CaPtIn2 (Cmcm): calculated and measured properties

### Band gap
| source | value | notes |
|---|---|---|
| BLYP | 0.00 eV | calculated |
| HSE06 | 0.00 eV | calculated |
| r2SCAN | 0.00 eV | calculated |
| optB88-vdW | 0.00 eV | calculated |
| SG4 | 0.00 eV | calculated |
| PBEsol | 0.00 eV | calculated |
| r2SCAN+SOC | 0.00 eV | calculated |
| optB86b-vdW | 0.00 eV | calculated |
| expt. | 0 eV | metallic, no gap |

### Resistivity at 300 K
| source | value | notes |
|---|---|---|
| r2SCAN | 15 μΩ cm | calculated |
| PBEsol + SOC | 16 μΩ cm | calculated |
| expt. | 20 μΩ cm | 295 K |